Simulation summary

r²SCAN0 gives rhombohedral Co<sub>3</sub>Lu (space group R-3m) a lattice parameter a of 5.170 Å and a lattice constant c of 23.967 Å. In experiments on it, a = 4.955, c = 24.101 Å (PuNi3 type, X-ray diffraction).

GGA-PBEsol gives hexagonal K<sub>2</sub>O<sub>9</sub>Si<sub>4</sub> (space group P6<sub>3</sub>/m) a lattice parameter a of 6.615 Å and a lattice constant c of 9.574 Å. Measurements on K2O9Si4 (P63/m) find a = 6.612, c = 9.51 Å (diffraction).

r²SCAN0 gives C15 YIr2 (space group Fd-3m) a lattice parameter a of 7.495 Å. When YIr2 (Fd-3m) is measured, a = 7.524 Å (diffraction).

optB88-vdW predicts that B1 LaN has a lattice parameter a of 5.300 Å. Measurements on it find a = 5.3 Å (NaCl type).

LAK predicts that 1:2 ordered perovskite Ba<sub>3</sub>MgO<sub>9</sub>Ta<sub>2</sub> has a lattice parameter a of 5.822 Å and a lattice constant c of 7.154 Å. When it is measured, a = 5.774, c = 7.094 Å (1:2 ordered hexagonal perovskite).

HSE06+D3 predicts that cubic Lu<sub>2</sub>O<sub>3</sub> (space group Ia-3) has a lattice parameter a of 10.315 Å. When it is measured, a = 10.39 Å (D5_3 (bixbyite type), diffraction).

revPBE+D3 predicts that orthorhombic LaRh (space group Cmcm) has a lattice parameter a of 3.916 Å, a b-axis lattice constant of 11.029 Å and a lattice constant c of 4.157 Å.

GGA-PBEsol gives orthorhombic BrCdHgS (space group Cmmm) a lattice parameter a of 9.528 Å, a b-axis lattice constant of 16.545 Å and a lattice constant c of 5.396 Å.

r²SCAN+D4 gives MoPt2-type Pt<sub>2</sub>V a lattice parameter a of 2.722 Å, a b-axis lattice constant of 3.813 Å and a lattice constant c of 8.339 Å. In experiments on Pt2V (Immm), a = 2.724, b = 8.302 Å (X-ray powder diffraction, on the paper's own axes).

RPBE predicts that monoclinic InKS<sub>2</sub> (space group C2/c) has a lattice parameter a of 11.415 Å, a b-axis lattice constant of 11.415 Å, a lattice constant c of 15.624 Å and a beta of 100.62 degrees.

r²SCAN gives monoclinic AuCl<sub>4</sub>Rb (space group C2/c) a lattice parameter a of 12.443 Å, a b-axis lattice constant of 5.890 Å, a lattice constant c of 9.961 Å and a beta of 101.26 degrees. Measurements on AuCl4Rb (C2/c) find b = 5.902 Å (crystal structure determination, on the paper's own axes).

MS2 predicts that cubic GeLi<sub>2</sub>Zn (space group F-43m) has a lattice parameter a of 6.058 Å. In experiments on it, a = 6.123 Å (cubic, single crystal, 298 K, single-crystal X-ray diffraction).

vdW-DF3-opt2 predicts that 1T-S<sub>2</sub>Zr has a lattice parameter a of 3.650 Å and a lattice constant c of 5.781 Å. Experiment gives it a = 3.665, c = 5.835 Å.

GGA-PBE predicts that cubic Co<sub>2</sub>Sc (space group Fd-3m) has a lattice parameter a of 6.897 Å. Experimentally, it has a = 6.928 Å (MgCu2 type).

optB88-vdW predicts that Ti2InC (space group P63/mmc) has a lattice parameter a of 3.142 Å and a lattice constant c of 14.121 Å. In experiments on it, a = 3.133, c = 14.1 Å (211 MAX phase, hexagonal, powder, 300 K, synchrotron XRD).

r²SCAN-L gives rhombohedral perovskite CsGeI<sub>3</sub> a lattice parameter a of 8.438 Å and a lattice constant c of 10.838 Å. In experiments on it, a = 8.358, c = 10.61 Å (293 K, diffraction).

HSE gives Bi2Mo2O9 (space group P21/c) a lattice parameter a of 11.959 Å, a b-axis lattice constant of 10.875 Å, a lattice constant c of 16.977 Å and a beta of 134.64 degrees.

rVV10 gives orthorhombic N<sub>2</sub>OSi<sub>2</sub> (space group Cmc2<sub>1</sub>) a lattice parameter a of 8.951 Å, a b-axis lattice constant of 5.529 Å and a lattice constant c of 4.897 Å. As measured, N2OSi2 (Cmc21) has a = 8.872, b = 5.492, c = 4.849 Å (diffraction, on the paper's own axes).

rev-vdW-DF2 predicts that chalcopyrite GeMnP<sub>2</sub> has a lattice parameter a of 5.515 Å and a lattice constant c of 10.512 Å.

DFT-LDA gives CsCl-type CsI (space group Pm-3m) a lattice parameter a of 4.402 Å. In experiments on it, a = 4.56 Å (CsCl type).

GGA-PBEsol gives celestine (SrSO4) (space group Pnma) a lattice parameter a of 8.327 Å, a b-axis lattice constant of 5.339 Å and a lattice constant c of 6.858 Å. As measured, SrSO4 (Pnma) has a = 8.36, b = 5.352, c = 6.858 Å (diffraction, on the paper's own axes).

GGA-PBE predicts that FeB-type LaSi (space group Pnma) has a lattice parameter a of 8.466 Å, a b-axis lattice constant of 4.010 Å and a lattice constant c of 6.048 Å. In experiments on LaSi (Pnma), a = 8.392, b = 3.999, c = 6.062 Å (X-ray diffraction, on the paper's own axes).

AM05 predicts that tetragonal Eu<sub>2</sub>Ge<sub>2</sub>OS<sub>6</sub>Zn (space group P-42<sub>1</sub>m) has a lattice parameter a of 9.305 Å and a lattice constant c of 6.071 Å. When it is measured, a = 9.397, c = 6.159 Å (powder XRD).

SCAN gives paramelaconite (Cu<sub>4</sub>O<sub>3</sub>) a lattice parameter a of 5.784 Å and a lattice constant c of 9.831 Å. As measured, Cu4O3 (I41/amd) has a = 5.837, c = 9.932 Å.